First-principles data

Task: estimate the PET-MAD-S 1.6 (machine-learned potential) result for Hg5STe4 (I4/mmm).
Answer: atomic volume 27.3 Å³ per atom

Task: estimate the PBE result for an isolated sheet of C (+1.2% in-plane biaxial strain).
Answer: strain-induced change in total energy 9.526 meV atom⁻¹ and average in-plane stress (tensile positive) 4.692 N/m

Q: What does r2SCAN+D3(BJ) give for Pt3 Se8 Ti1 (C2/m, No. 12)?
A: The atomic volume is 21.6 Å³ per atom.

Q: What does PBE give for Ca1 Hf1 O6 Pb1 Ti1 (I-4, No. 82) ((110)-plane biaxial strain: -1%)?
A: The unit cell dimension c is 8.062 Å, the D_calc is 7.453 g cm⁻³, the ⟨dNN⟩ is 2.090 Å, the minimum first-shell distance around O is 1.950 Å, the first-shell O bond distance (max.) is 2.101 Å and the lattice strain perpendicular to the (110) planes is 0.735 %.

Task: estimate the PBEsol result for an isolated sheet of Fe1 Se1 (+0.8% in-plane biaxial strain) (remark: doubtful).
Answer: electron work function 4.39 eV

Q: What does PBE give for Co5 Fe6 Ni1 (Cmmm, No. 65) ((100)-plane biaxial strain: +2%)?
A: The lattice constant a is 5.537 Å, the cell length b is 17.30 Å, the unit cell dimension c is 2.921 Å, the D_calc is 8.171 g cm⁻³, the ⟨dNN⟩ is 2.471 Å and the minimum first-shell distance around Ni is 2.486 Å.

Task: estimate the PBEsol result for Nb1 Si8 Ti2 V1 (C222, No. 21) (+6.75% [010]/[100] shear strain).
Answer: ⟨dNN⟩ 2.490 Å, minimum first-shell distance around Ti 2.517 Å and first-shell Ti bond distance (max.) 2.783 Å

Q: What does PBE+D4 give for Bi1 Cl1 Hg2 (R3m, No. 160) (1.5 GPa)?
A: The near-Fermi-level density of states (DOS, window half-width ≈ 0.2 eV) is 0.382 states/eV per atom.

Task: estimate the PET-OMAD-S (machine-learned potential) result for AlCNi3 (Pm-3m) (+1.5% uniaxial strain along [110]).
Answer: atomic volume 10.4 Å³ per atom

Q: What does PBEsol give for Hf1 O8 Ti2 Zr1 (Pm, No. 6) (remark: doubtful)?
A: The direction-averaged hole mass mh (harmonic mean) is 1.623 m_0.

Task: estimate the PET-OMat-S (machine-learned potential) result for Ni1 Pt1 Si2 V2 (R3m, No. 160).
Answer: Hill shear modulus 56.58 GPa, Young's modulus E in the Hill approximation 151.6 GPa, stiffness matrix element C11 237.9 GPa, stiffness matrix element C12 121.1 GPa, stiffness matrix element C13 110.2 GPa and stiffness matrix element C33 263.1 GPa

Task: estimate the PBEsol result for Pt2 Si1 (P6_3/mmc, No. 194) (12 GPa).
Answer: atomic volume 13.8 Å³ per atom
When Pt2 Si1 (I4/mmm) at ambient pressure is measured, the volume is 15.49 Å³/atom (diffraction).

Task: estimate the MEAM (force field) result for Mo1 Pt1 (P-6m2, No. 187) ((0001)-plane biaxial strain: -2%).
Answer: lowest optical phonon frequency at Γ (imaginary shown as negative) 85.80 cm^-1

Q: What does optB88-vdW give for Cd4 S3 Se1 (P3m1, No. 156)?
A: The direction-averaged hole mass mh (harmonic mean) is 0.285 m_0.

Task: estimate the r²SCAN result for Cd1 O6 Sn5 (P4mm, No. 99) (remark: doubtful: the gap is so narrow that the bands may be inverted).
Answer: electron band mass 1.16 m_0

Task: estimate the r²SCAN result for Li1 O6 Ti1 V2 (Cm, No. 8) (remark: doubtful: it includes the strain energy of another functional's geometry).
Answer: ΔHf -2.78 eV per atom